SrAuO2 [C2/m, #12], uniaxially strained by -1.5% along [010], zero transverse strain / evGW@r2SCAN / calculated direct gap Eg,dir 3.913 eV
η-AuSn4 [Ccce, #68], shear strain of +1.8% between the [001] and [100] directions / DFT (PBEsol) / DOS within ~0.2 eV of EF 0.442 states/eV per atom / strain energy 0.966 meV per atom / shear stress 0.680 GPa
Nb2MoNi [P4/mmm] / TPSS / DOS within ~0.2 eV of EF 0.987 states/eV per atom
ZnSiP2 [Pna21, #33], uniaxial [100] strain of -1.5% / HSE06 hybrid DFT / onset of the high-absorption region (α ≥ 10/μm) 3.498 eV / reflectance (589 nm) 26.46 % / n at 589 nm 3.119 / absorption index k at 589 nm 0.000 / n at 193 nm 2.217 / absorption index k at 193 nm 2.683; vs observed: unstrained ZnSiP2 (I-42d): refractive index 3.06 (at 900 nm, in the basal plane, 300 K)
PtAs2O2 [R-3m] / rev-vdW-DF2 / ΔHf -0.2 eV/atom
MoTi5ZrN7 [R3m, #160] / SevenNet-l3i5 (machine-learned potential) (remark: without LO-TO splitting) / highest-frequency Γ mode without LO–TO splitting 582 cm^-1
AgCdGaTe3 [Cm, #8], Cm-ordered, unlike-pair fraction 57% / PBEsol0 (remark: doubtful: it includes the strain energy of another functional's geometry) / energy per atom referenced to the Cm-ordered phase with 71% unlike pairs 3.102 meV per atom
C10H8N2S2 [P21/c, #14], under 6 GPa / PET-MAD-S 1.6+D3(BJ) (machine-learned potential) / volume per atom 8 Å3/atom; vs observed: C10H8N2S2 (P21/c) at ambient pressure: volume 10.94 Å³/atom (153 K, diffraction)
CrFe2Ru [I4/mmm, #139] / RPA@PBEsol (remark: doubtful: it includes the strain energy of another functional's geometry) / ΔHf 0.1 eV/atom
C22H14N2 [P21/c, #14], under 4 GPa / HSE06+D3 / calculated direct gap Eg,dir 2.686 eV / hole conductivity effective mass (directional harmonic mean) 1.594 m_0
Ti2PdNi3Al2 [P3m1] / PET-OMat-S (machine-learned potential) (remark: without LO-TO splitting) / highest-frequency Γ mode without LO–TO splitting 364 cm^-1
Zr4CrN5 [R-3m, #166] / r2SCAN meta-GGA (remark: doubtful: two programs disagree under PBEsol) / lattice constant c 38.65 Å